First-principles data

L12 FeNi<sub>3</sub> | r2SCAN | total DOS at the Fermi energy 0.620 states/eV per atom | mean Fermi velocity ⟨v<sub>F</sub>⟩ 3.854 10⁵ m/s | DOS spin polarization near E<sub>F</sub> -59.05 % | highest spin magnetic moment among all atomic sites 3.160 μB; vs experiment: ordered moment = 2.97 μB (for Fe, neutron diffraction)
GaAlSe<sub>3</sub> (0 1 0) surface [No. 9], film 13.7 angstroms in thickness | HSE06@PBE | calculated band-gap energy 2.31 eV
ScVB<sub>2</sub> (0 1 0) surface [No. 11], film 6.1 angstroms in thickness | r2SCAN+rVV10 | electronic density of states near the Fermi level (within about 0.2 eV) 0.635 states/eV per atom
Hg<sub>5</sub>Se<sub>4</sub>Te [No. 119] | PBEsol (remark: doubtful) | elastic stiffness coefficient c<sub>44</sub> 20.37 GPa | ν<sub>VRH</sub> 0.373 | speed of sound (longitudinal, polycrystalline) 2.909 km s⁻¹ | aggregate shear-wave velocity V<sub>S</sub> 1.311 km s⁻¹ | θ<sub>D</sub> from the mean sound velocity 141.5 K
YScN<sub>2</sub> (1 1 0) surface [No. 123], film 11.8 angstroms in thickness | HSE03 | CBM depth below vacuum 2.79 eV
BiVC<sub>2</sub> [No. 156], Zr atom occupying a vanadium lattice site (5-fold site), 25% Zr substitution | PBE+D3(BJ) | lattice parameter a 3.512 Å | c-axis length 12.17 Å | mean dopant-site bond length (CN = 5) 2.217 Å | per-atom volume change ΔV/V<sub>0</sub> 5.680 %
L12 Pt<sub>3</sub>Zn (1 1 1) surface [No. 221], film 4.5 angstroms in thickness | optB88-vdW | WF 5.48 eV
Sc<sub>4</sub>GaN<sub>5</sub> [No. 166], Ge atom occupying a Ga lattice site, 1 out of 4 | PBEsol | substitutional energy 0.62 eV
rhombohedral graphite (C) | r2SCAN+rVV10 | cell volume per atom 8.7 A^3/atom; vs experiment: volume = 8.74 Å³/atom (diffraction)
Pb<sub>2</sub>Bi<sub>2</sub>Te<sub>5</sub> (0 1 0) surface [No. 8], film 9.5 angstroms in thickness | PBE (remark: doubtful: the gap is so narrow that the bands may be crossed or inverted) | calculated band-gap energy 0.13 eV
AgCu<sub>2</sub>Al<sub>3</sub> (1 1 0) surface [No. 10], film 4.8 angstroms in thickness | PBEsol | γ<sub>surf</sub> 0.90 J/m²
Cu<sub>2</sub>In<sub>2</sub>STe<sub>3</sub> [No. 5] | r2SCAN | CBM effective mass 0.05 m0
cubic Ag<sub>2</sub>O (1 1 1) surface [No. 224], film 11.1 angstroms in thickness | r2SCAN | CBM depth below vacuum 4.52 eV
ZrVP (0 0 1) surface [No. 62], film 3.9 angstroms in thickness | r2SCAN (remark: doubtful: it includes the strain energy of another functional's geometry) | γ<sub>surf</sub> 2.35 J/m²
Si<sub>4</sub>SnGe<sub>3</sub> [No. 215] | GFN1-xTB (tight binding) | highest Gamma-point phonon wavenumber of the calculated cell 343.8 1/cm | mixing enthalpy with respect to F-43m SiSn and F-43m SiGe -83.19 meV per atom
CMoN₂Ti₂ [P6̄m2], S substituting for N (S_N), on 1 of 8 sublattice sites | TPSS (remark: doubtful: it includes the strain energy of another functional's geometry) | substitutional energy 1.63 eV
MoTe2 [P21/m], sheet, 3 layers | r2SCAN+rVV10 | electronic density of states near the Fermi level (within about 0.2 eV) 0.208 states/eV per atom
Mo<sub>2</sub>S<sub>3</sub>Se [No. 44] | r2SCAN+D3(BJ) | lattice parameter a 3.201 Å | cell length b 25.05 Å | c-axis length 5.542 Å
Cu2SnBi [P-6m2] | PET-OMat-S (machine-learned potential) | compression modulus 73 GPa
Al<sub>7</sub>Ga [No. 225] | PET-OMat-S (machine-learned potential) | formation energy from the elements 0.01 eV/atom
SnGeSb<sub>4</sub>Se<sub>8</sub>, nanosheet | r2SCAN (remark: doubtful: it includes the strain energy of another functional's geometry) | formation energy from the elements -0.26 eV/atom
HfZrO<sub>4</sub> (1 1 0) surface [No. 88], film 5.4 angstroms in thickness | r2SCAN | CBM depth below vacuum 2.25 eV
Ge<sub>3</sub>C (11-20) surface [No. 156], film 5.5 angstroms in thickness | PBE | γ<sub>surf</sub> 0.35 J/m²
WZ InAs (11-20) surface, film 4.3 angstroms in thickness | PBEsol+D3(BJ) | E<sub>vac</sub> − E<sub>VBM</sub> 5.35 eV; vs experiment: InAs (F-43m): ionisation energy = 5.31 eV (photothreshold)
Nowotny–Juza LiCdAs (1 1 0) surface, film 4.5 angstroms in thickness | PBEsol | CBM depth below vacuum 3.31 eV
Hf<sub>2</sub>Te<sub>2</sub>H<sub>3</sub>F [No. 69] | PET-MAD-S 1.6 (machine-learned potential) (remark: doubtful: the cell and its end members may not have kept one structure) | mixing enthalpy with respect to P4/mmm HfTeF<sub>2</sub> and P4/mmm HfTeH<sub>2</sub> 24.89 meV per atom
HfTiCSi [No. 6], Ga atom occupying a Si lattice site (6-fold site), 1 out of 8 | PBEsol | electronic density of states near the Fermi level (within about 0.4 eV) 0.422 states/eV per atom
Sn<sub>2</sub>Si<sub>3</sub>C<sub>2</sub>Ge<sub>3</sub> [No. 8] | r2SCAN | electronic density of states near the Fermi level (within about 0.4 eV) 0.137 states/eV per atom
beta-Si3N4 [P63/m] | PET-MAD-S 1.6 (machine-learned potential) | formation energy from the elements -1.30 eV/atom; vs experiment: formation enthalpy = -828 kJ/mol (powder, 298.15 K, fluorine combustion calorimetry)
Nb<sub>4</sub>As<sub>3</sub>P [No. 8], Sb atom occupying a P lattice site, 1 out of 6 | r2SCAN+D3(BJ)-ATM (remark: doubtful: it includes the strain energy of another functional's geometry) | substitutional energy 2.34 eV
ScInN<sub>2</sub> (1 1 0) surface [No. 123], film 9.1 angstroms in thickness | PBE | CBM depth below vacuum 3.71 eV
rock-salt TiN [Fm-3m], C substituting for N, 1 in 16 | PBEsol | electronic density of states near the Fermi level (within about 0.4 eV) 0.402 states/eV per atom